{"formula": "AlGa3O6", "sg": "No. 148", "xc": "DFT-LDA", "volume [Å³/atom]": 9.2}
{"formula": "NiCoSi2", "sg": "No. 4", "xc": "SevenNet-0 (machine-learned potential)", "volume [Å³/atom]": 11.2}
{"formula": "rock-salt cesium hydride", "xc": "MACE-MPA-0 (machine-learned potential)", "volume [Å³/atom]": 32.0, "expt.": "volume = 32.40 Å³/atom (diffraction)"}
{"formula": "SrMgF4 (strontium magnesium fluoride)", "sg": "No. 36", "xc": "CHGNet 0.3.0 (machine-learned potential)", "volume [Å³/atom]": 13.9, "expt.": "SrMgF4 (P21): volume = 13.20 Å³/atom (150 K, diffraction)"}
{"formula": "CrMnNi2As2", "sg": "P-62m", "case": "+1.5% biaxial strain in the (0001) plane", "xc": "GGA-PBEsol", "volume [Å³/atom]": 12.9}
{"formula": "PtAuCu2Zn4", "sg": "No. 47", "xc": "GGA-PBEsol", "volume [Å³/atom]": 13.6}
{"formula": "Sn2S2TeSe", "sg": "P3m1", "xc": "PBE+D3(BJ)", "volume [Å³/atom]": 25.2}
{"formula": "Ti8Si5Ge3", "sg": "No. 10", "case": "+3% biaxial strain in the (001) plane", "xc": "GGA-PBEsol", "volume [Å³/atom]": 15.1}
{"formula": "SrCaPt3O8", "sg": "No. 160", "xc": "GGA-PBE", "volume [Å³/atom]": 14.1}
{"formula": "CaMn4O8", "sg": "No. 166", "xc": "SevenNet-l3i5 (machine-learned potential)", "volume [Å³/atom]": 13.6}
{"formula": "HfTlAlBi2", "sg": "No. 115", "case": "-2.4% biaxial strain in the (100) plane", "xc": "GGA-PBE", "volume [Å³/atom]": 32.1}
{"formula": "Re2SeTe3", "sg": "No. 11", "xc": "r2SCAN+D3(BJ)", "volume [Å³/atom]": 24.3}
{"formula": "InGa7Se4S4", "sg": "No. 8", "case": "-1% uniaxial strain along [010]", "xc": "PBE+D3(BJ)", "volume [Å³/atom]": 23.5}
{"formula": "ZrSi2N4", "sg": "No. 6", "case": "-3.6% uniaxial strain along [010]", "xc": "PET-OMat-S (machine-learned potential)", "volume [Å³/atom]": 12.1}
{"formula": "In3GaP4", "sg": "No. 38", "case": "-1.5% biaxial strain in the (001) plane", "xc": "GGA-PBEsol", "volume [Å³/atom]": 23.7}
{"formula": "Hf3TiN4", "sg": "R-3m", "case": "+2% biaxial strain in the (0001) plane", "xc": "GGA-PBEsol", "volume [Å³/atom]": 11.1}
{"formula": "NiAs-type molybdenum mononitride", "case": "+1.5% biaxial strain in the (11-20) plane", "xc": "WC", "volume [Å³/atom]": 10.1, "expt.": "unstrained MoN (P63mc): volume = 10.01 Å³/atom (diffraction)"}
{"formula": "fluorite-type scandium dihydride", "xc": "GGA-PBEsol", "volume [Å³/atom]": 8.8, "expt.": "volume = 9.12 Å³/atom (diffraction)"}
{"formula": "CrFe3O6", "sg": "No. 146", "xc": "rigid-ion Morse (force field)", "volume [Å³/atom]": 9.6}
{"formula": "Na2MnVO4", "sg": "No. 12", "xc": "PBE+U", "volume [Å³/atom]": 11.3}
{"formula": "CuIn2", "sg": "No. 65", "xc": "GGA-PBEsol", "volume [Å³/atom]": 19.7}
{"formula": "kalsilite (KAlSiO4)", "sg": "No. 173", "xc": "GGA-PBEsol", "volume [Å³/atom]": 14.5, "expt.": "volume = 14.32 Å³/atom (diffraction)"}
{"formula": "Ge (germanium)", "xc": "GGA-PBE", "volume [Å³/atom]": 24.0, "expt.": "volume = 22.64 Å³/atom (298 K, diffraction)"}
{"formula": "ScSbGe2Te2", "sg": "No. 99", "case": "-1% biaxial strain in the (001) plane", "xc": "GGA-PBEsol", "volume [Å³/atom]": 22.9}